DFT results

Zr4MoN5 in R-3m, No. 166 by BEEF-vdW → heat of formation -1.35 eV per atom
SmMnGe in P4/nmm, No. 129 by GGA-PBEsol → heat of formation -0.43 eV per atom
MgZn2O3 in P3m1, No. 156 by rigid-ion Morse (force field) → average volume per atom 11.8 Å³ per atom
LaTlInSbSe4 in P2/m, No. 10 by PET-MAD-S 1.6 (machine-learned potential) (remark: without LO-TO splitting) → highest-frequency Γ mode without LO–TO splitting 153 cm-1
Gd2CN2O2 in P-3m1, No. 164 by GGA-PBEsol → largest atomic spin magnetic moment 6.780 μ_B
Cu5Zn2Ga in I4/mmm, No. 139 by MACE-MPA-0 (machine-learned potential) → average volume per atom 12.8 Å³ per atom
TaCo4 in I4/m, No. 87 by r²SCAN → ρ 11.38 g/cc, average distance from each atom to its closest neighbor 2.415 Å, a-axis lattice constant 5.641 Å, c-axis length 3.820 Å, average Co-site bond length (12 nearest neighbors) 2.581 Å
C4H9N5 in C2/c, -1.5% biaxial strain in the (001) plane by r2SCAN+D3(BJ) → electron band mass 3.90 mₑ
BeMg3TeS3 in Amm2, No. 38 by PET-OMAD-S+D3(BJ) (machine-learned potential) → heat of formation -1.18 eV per atom
Ba2PdNiSb2 in P-6m2 by r²SCAN → heat of formation -0.86 eV per atom
EuAg2Ga2 in I4/mmm, No. 139 by r²SCAN → density of states N(E) averaged over approximately E_F ± 0.2 eV 1.150 states/eV per atom, degree of spin polarisation around E_F 51.00 %, largest atomic spin magnetic moment 6.484 μ_B
CoPd in Pnma, No. 62 by PET-OMat-S (machine-learned potential) → heat of formation 0.06 eV per atom
BaZrNi2Sb2 in R3m, No. 160 by DFT-LDA → density of states N(E) averaged over approximately E_F ± 0.2 eV 0.349 states/eV per atom
perovskite SrBiO3 by r²SCAN → average volume per atom 15.6 Å³ per atom; vs experimental value: volume 15.38 Å³/atom (diffraction)
InCrO2 in C2/m by GGA-PBEsol → net magnetic moment μ 0.00 Bohr magnetons per atom
CoAgAl2 in Fm-3m, No. 225 by GGA-PBEsol → bulk modulus B_0 148 GPa